DFT results

Task: estimate the r2SCAN+D3(BJ) result for Sc4Bi2SeS (I-4m2, #119) (on the lattice of In4Bi2SeS).
Answer: calculated band gap 0.00 eV

Q: What does rVV10 give for C10H24Cu2N4O8 (P-1, #2) (remark: not the ground state)?
A: The lowest optical phonon at the zone centre (negative if imaginary) is 57.24 cm⁻¹.

Task: estimate the PET-OMat-S (machine-learned potential) result for Ti3Au5 (P4/mmm, #123).
Answer: bulk modulus 144 GPa

Task: estimate the LDA result for CaPb3 (Pm-3m, #221) (-2% biaxial strain in the (001) plane).
Answer: energy relative to the unstrained cell 4.014 meV/atom and mean in-plane stress, positive in tension -1.198 GPa

Task: estimate the HSE06+D3 result for AgGaSe2 (Ibam) (remark: doubtful).
Answer: mean electron effective mass 0.19 m_e

Task: estimate the MACE-MPA-0 (machine-learned potential) result for Mg3Y3PtAuAl (P-6, #174).
Answer: lowest optical phonon at the zone centre (negative if imaginary) 70.95 cm⁻¹

Q: What does PBEsol give for Y2Ag (P-62m, #189) (at 1 GPa)?
A: The density of states within about 0.2 eV of the Fermi level is 0.789 states/eV per atom.

Task: estimate the r2SCAN result for MnCo2Mg3 (P4/mmm, #123).
Answer: bulk modulus 66 GPa

Q: What does HSE06 give for Y2TaN3O (Immm) (at 15 GPa)?
A: The lattice constant a is 3.796 Å, the lattice constant b is 3.892 Å, the lattice constant c is 11.97 Å, the density is 7.824 g/cm³, the mean distance to the nearest neighbour is 2.018 Å and the shortest distance from Y to its first shell of neighbours is 2.139 Å.

Q: What does r2SCAN give for Pb3Zn3SeTe5 (P3m1, #156) (on the lattice of Cd3Zn3SeTe5)?
A: The calculated band gap is 0.00 eV.

Q: What does PET-OMat-S (machine-learned potential) give for Ga2SSe2 (Cc, #9)?
A: The lowest optical phonon at the zone centre (negative if imaginary) is 42.60 cm⁻¹.

Task: estimate the MACE-MPA-0 (machine-learned potential) result for mercury(II) phosphide (P42/nmc, #137) (remark: without LO-TO splitting).
Answer: highest zone-center phonon frequency 320 cm-1

Q: What does r2SCAN give for Sr2RuMnO6 (I4/m, #87) (remark: not the ground state; doubtful: the run may have ended in a false, metastable or unconverged electronic or spin state)?
A: The volume is 11.6 Å³/atom.

Q: What does HSE06 give for BST50 (P4/mmm, #123) (+0.8% biaxial strain in the (001) plane)?
A: The calculated smallest direct gap is 3.433 eV.
When BaSrTi2O6 (alloy, Pm-3m) is measured, the smallest direct gap is 3.96 eV (film, optical transmittance).

Q: What does LDA give for IrPtCo6Si4 (Pm, #6)?
A: The net magnetic moment is 0.14 μB/atom.

Task: estimate the vdW-DF result for LuTeF (Cmcm, #63).
Answer: hole mass (harmonic mean over directions) 0.397 m_e

Q: What does MN15-L give for magnesium sulfide (P3m1, #156)?
A: The calculated band gap is 4.38 eV.

Q: What does HSE06 give for Au3CuS2 (I41/amd, #141)?
A: The mean electron effective mass is 0.23 m_e.

Q: What does r2SCAN give for In2PbMgCl6 (R-3)?
A: The hole mass (harmonic mean over directions) is 1.941 m_e.

Q: What does LDA give for Ru5Mn3 (I4/mmm, #139) (remark: not the ground state)?
A: The density of states within about 0.2 eV of the Fermi level is 1.227 states/eV per atom, the spin polarisation near the Fermi level is 5.45 % and the largest spin moment on one atom is 1.653 μB.

Q: What does r2SCAN0 give for Cu2CdSiTe4 (Ama2, #40) (+2.25% shear strain between [100] and [010])?
A: The calculated band gap is 2.03 eV.

Q: What does PBEsol give for Sc3GaN2 (P63/mmc)?
A: The density of states within about 0.4 eV of the Fermi level is 0.335 states/eV per atom.

Task: estimate the PBEsol result for Ba3SrRh2O9 (P-3m1, #164) (at 1.5 GPa).
Answer: density of states within about 0.4 eV of the Fermi level 0.481 states/eV per atom, spin polarisation near the Fermi level -31.73 % and largest spin moment on one atom 1.051 μB

Q: What does HSE06 give for BaYAlO4 (I4mm, #107)?
A: The calculated smallest direct gap is 4.826 eV.